- hexagonal Na3As in P6_3/mmc: HSE03 calculated band gap 0.60 eV
- hexagonal SiO2 in P6_322: PET-OMat-S+D3(BJ) (machine-learned potential) volume 15.6 Å³/atom; vs measured: SiO2 (P3221): volume 12.57 Å³/atom (diffraction)
- Ni2InSb in Fm-3m, at 8 GPa: SCAN calculated band gap 0.00 eV
- hexagonal Li3As in P6_3/mmc, cell parameters taken from Li3Sb: DFT (PBE) calculated band gap 0.89 eV
- tetragonal NbScO4 in P-4m2, under 8 GPa pressure: DFT (PBE) hole mass (harmonic mean over directions) 1.253 m_e
- orthorhombic AlB5As6 in Amm2: PBE+D3(BJ) mean electron effective mass 0.15 m_e
- orthorhombic NbTaAsP in Imm2: DFT (PBE) calculated band gap 0.00 eV
- tetragonal In2SbAs in P-4m2, +3% uniaxial strain parallel to [001]: DFT (PBE) energy relative to the unstrained cell 3.707 meV/atom, uniaxial stress, positive in tension 1.238 GPa
- trigonal Sn6CuAu2Pt3 in P-3m1: DFT (PBE) volume 21.6 Å³/atom
- orthorhombic NiCo3B2 in Fmm2, +0.75% uniaxial strain parallel to [010]: vdW-DF-cx density of states within about 0.2 eV of the Fermi level 1.211 states/eV per atom, spin polarisation near the Fermi level -49.72 %, largest spin moment on one atom 0.779 μB
- monoclinic GeSiO4 in P2_1, +3% [100] uniaxial strain, lateral dimensions fixed: DFT (PBEsol) calculated band gap 4.12 eV
- trigonal SnTe2 in P-3m1: vdW-DF-cx lowest optical phonon at the zone centre (negative if imaginary) 108.3 cm⁻¹
- trigonal Zr3VSSe7 in P3m1: PBE+D3(BJ) volume 22.5 Å³/atom
- CuSn3O4, sheet: PBEsol+D3 (remark: doubtful) work function 4.61 eV
- tetragonal Cu2CaPbSe4 in P4/mmm: MACE-MPA-0 (machine-learned potential) lowest optical phonon at the zone centre (negative if imaginary) 29.36 cm⁻¹
- tetragonal Ti3ZrSe8 in P-4m2, -1% biaxial strain parallel to (100): MACE-MPA-0 (machine-learned potential) volume 24.4 Å³/atom
- rhombohedral Ga5P4As in R3m: DFT (PBEsol) (remark: doubtful) mean electron effective mass 0.32 m_e
- monoclinic Mo6WTa in Pm, +0.5% biaxial strain parallel to (001): EAM (force field) volume 16.0 Å³/atom
- hexagonal Co7Si4 in P-6m2, spin-restricted: WC (remark: doubtful: it includes the strain energy of another functional's geometry) energy relative to the ferromagnetic start 4.83 meV per Co atom
- rutile SnO2 in P4_2/mnm, +1.2% biaxial strain parallel to (110): r2SCAN+D3(BJ) (remark: without LO-TO splitting) highest zone-center phonon frequency 752 cm-1; vs measured: unstrained SnO2 (rutile (cassiterite), P42/mnm): highest zone-centre phonon 773 cm⁻¹ (Raman)
- monoclinic ZnPdMg4 in C2/m, -0.5% uniaxial strain parallel to [010]: DFT (PBE) volume 18.6 Å³/atom
- tetragonal AuLiCl2 in P4/mmm: DFT (PBEsol) lowest optical phonon at the zone centre (negative if imaginary) -131.5 cm⁻¹
- orthorhombic SnCdPtCa in Amm2: MACE-MPA-0 (machine-learned potential) shear modulus (Hill average) 24.95 GPa, Young's modulus (Hill average) 66.05 GPa
- CdHgZnSe3 in P3m1: MACE-MPA-0 (machine-learned potential) lowest optical phonon at the zone centre (negative if imaginary) 24.01 cm⁻¹